When a (100) slab of CoNi<sub>2</sub>Al<sub>3</sub> (Cmmm, orthorhombic) (6.1 Å thick) is calculated with DFT (PBE), the work function is 5.0 eV.
We ran SevenNet-0 (machine-learned potential) on NaMnFeAs<sub>2</sub> (Cmme, orthorhombic) and found that its incompressibility is 44 GPa.
When a sheet of Na2ReI3Br3 is calculated with HSE06 hybrid DFT (remark: doubtful: it includes the strain energy of another functional's geometry), the mixing energy relative to isostructural Na<sub>2</sub>ReI<sub>6</sub> and Na<sub>2</sub>ReBr<sub>6</sub> sheets is 2.844 meV per atom.
When NaAgGeS<sub>3</sub> (P2<sub>1</sub>, monoclinic) is calculated with DFT (PBEsol), the CBM effective mass is 0.26 m_e.
When LiAu<sub>3</sub> (Fmmm, orthorhombic) is calculated with MACE-MPA-0 (machine-learned potential), the cell volume per atom is 17 Å^3/atom. In experiments on LiAu3 (Pm-3m), the volume is 15.68 Å³/atom (diffraction).
We ran PBE+D3(BJ) on a 2D sheet of rhombohedral bismuth(III) selenide (3 layers thick) and found that its cleavage energy E<sub>cl</sub> is 0.4 J/m².
We ran r2SCAN meta-GGA on a neutral cadmium interstitial (Cd<sub>i</sub>) in CaCd<sub>3</sub> (Pm-3m, cubic) (supercell of 32 atoms) and found that its DOS within ~0.4 eV of E<sub>F</sub> is 0.474 states/eV per atom.
We ran HSE06@PBE on a neutral oxygen interstitial (O<sub>i</sub>) in Ge<sub>2</sub>N<sub>2</sub>O (Cmc2<sub>1</sub>, orthorhombic) (supercell of 30 atoms) and found that its calculated largest energy gap near the Fermi level is 3.686 eV and its calculated occupied-unoccupied gap is 3.686 eV.
When a (11-20) surface slab of AuCd (roughly 8 Å in thickness, outermost Cd sites occupied by Li) is calculated with PBE+D4, the work function is 3.8 eV.
When a (010) slab of HZO (HfZrO<sub>4</sub>) (P2<sub>1</sub>/m, monoclinic) (5.4 Å thick) is calculated with DFT-LDA, the calculated band-gap energy is 3.3 eV.
We ran optB88-vdW on Ga<sub>4</sub>P<sub>3</sub>N (P-43m, cubic) and found that its cell volume per atom is 18 Å^3/atom.
We ran DFT (PBEsol) on yttrium niobate (YNbO<sub>4</sub>) (P2/c, monoclinic) (remark: without LO-TO splitting) and found that its top zone-centre optical mode is 795 cm-1. When YNbO4 (M fergusonite (monoclinic), C2/c) is measured, the highest zone-centre phonon is 815 cm⁻¹ (powder, Raman-active modes only, Raman spectroscopy).
When N substituting for O (site 6 of 10) in Ta3VO10 (Pm) (5% N) is calculated with r2SCAN meta-GGA, the cell parameter a is 3.928 Å, the lattice constant b is 3.788 Å, the c-axis lattice parameter is 12.73 Å, the average nearest-neighbor distance at the 2-coordinate dopant site is 2.009 Å and the atomic volume change ΔΩ/Ω<sub>0</sub> is 0.868 %.
When GeSc<sub>2</sub>Se<sub>2</sub>Te<sub>2</sub> (Imm2, orthorhombic) is calculated with PET-OMAD-S+D3(BJ) (machine-learned potential), the cell volume per atom is 24 Å^3/atom.
When a (010) slab of Ni<sub>2</sub>GeSi (Pmc2<sub>1</sub>, orthorhombic) (16.9 Å thick) is calculated with DFT-LDA (remark: doubtful: it includes the strain energy of another functional's geometry), the specific surface energy is 2.4 J/m².
We ran DFT (PBE) on Li<sub>4</sub>Ca<sub>4</sub>SbPAs<sub>2</sub> (Fmm2, orthorhombic) and found that its cell volume per atom is 23 Å^3/atom.
We ran DFT (PBEsol) on a (100) slab of theta-aluminum oxide (5.7 Å thick) and found that its calculated band-gap energy is 4.2 eV. In the lab, bulk Al2O3 (θ, C2/m) shows a band gap of 7.4 eV.
When a (110) slab of NiCuAl<sub>2</sub> (P4/mmm, tetragonal) (10.2 Å thick) is calculated with DFT (PBEsol), the specific surface energy is 1.5 J/m².
We ran PBEsol+D3(BJ) on the (001) surface of Cu2As (P4/nmm) (5.9 Å film) (remark: doubtful: it includes the strain energy of another functional's geometry) and found that its specific surface energy is 1.6 J/m².
When the (110) surface of GeSi3 (Cmcm) (19.0 Å film, hydrogen-capped) is calculated with DFT (PBEsol), the ionisation energy is 4.6 eV.
We ran HSE06@PBE on a neutral vacancy on the hydrogen sublattice (V<sub>H</sub>) (site 1 of 2) in a sheet of CaH<sub>4</sub>CdO<sub>4</sub> (supercell of 20 atoms) (remark: doubtful) and found that its conduction band minimum below the vacuum level is 3.8 eV.
When a (100) slab of Pd<sub>2</sub>Co<sub>3</sub>NiO<sub>6</sub> (C2/m, monoclinic) (21.4 Å thick) is calculated with optB86b-vdW (remark: doubtful), the DOS within ~0.2 eV of E<sub>F</sub> is 0.349 states/eV per atom.
We ran B3LYP on a (110) slab of Mg<sub>3</sub>Zn<sub>2</sub>O<sub>5</sub> (I4/mmm, tetragonal) (6.4 Å thick) and found that its calculated smallest direct gap is 4.550 eV.
When a sheet of LuTlPI is calculated with HSE06 hybrid DFT (remark: doubtful), the ionisation energy is 6.0 eV.
When bcc tantalum metal is calculated with r2SCAN meta-GGA, the DOS within ~0.4 eV of E<sub>F</sub> is 1.213 states/eV per atom.
We ran PBE+rVV10L on a scandium atom occupying a molybdenum lattice site (Sc<sub>Mo</sub>) (site 2 of 3) in WMo<sub>3</sub>S<sub>8</sub> (P1, triclinic) (site fraction 1/12) (remark: doubtful) and found that its net spin magnetisation per cell is 0.421 μ_B and its largest local spin magnetic moment μ<sub>spin</sub> is 0.065 μ_B.
We ran r2SCAN meta-GGA on C16 Al<sub>2</sub>Cu and found that its cell parameter a is 5.987 Å and its c-axis lattice parameter is 4.813 Å. In the lab, Al2Cu (I4/mcm) shows a = 6.07, c = 4.87 Å (θ).
We ran r2SCAN+rVV10 on a neutral nickel-on-palladium antisite defect (Ni<sub>Pd</sub>) in PtPdNi<sub>2</sub>Si<sub>4</sub> (Pm, monoclinic) (supercell of 32 atoms) and found that its DOS within ~0.4 eV of E<sub>F</sub> is 0.289 states/eV per atom.
We ran DFT (PBE) on a lead atom occupying an aluminum lattice site (Pb<sub>Al</sub>) in CoCuAl (F-43m, cubic) (site fraction 1/8) and found that its DOS within ~0.4 eV of E<sub>F</sub> is 1.119 states/eV per atom, its spin polarization near E<sub>F</sub> is -47.09 % and its largest local spin magnetic moment μ<sub>spin</sub> is 0.816 μ_B.
We ran DFT (PBE) on CoTc<sub>3</sub> (Pm-3m, cubic) and found that its ΔH<sub>f</sub> is 0.0 eV atom⁻¹.
When an aluminum atom occupying an iron lattice site (Al<sub>Fe</sub>) (site 1 of 4) in NiFe (P4mm, tetragonal) (doped with 6.25% aluminum) is calculated with DFT (PBE), the DOS within ~0.4 eV of E<sub>F</sub> is 0.894 states/eV per atom, the spin polarization near E<sub>F</sub> is -43.22 %, the net spin magnetisation per cell is 47.78 μ_B and the largest local spin magnetic moment μ<sub>spin</sub> is 2.657 μ_B.
We ran PBE+D3(BJ) on a (11-20) slab of SrCu<sub>2</sub>Ga (R-3m, rhombohedral) (8.5 Å thick) and found that its work function is 3.5 eV.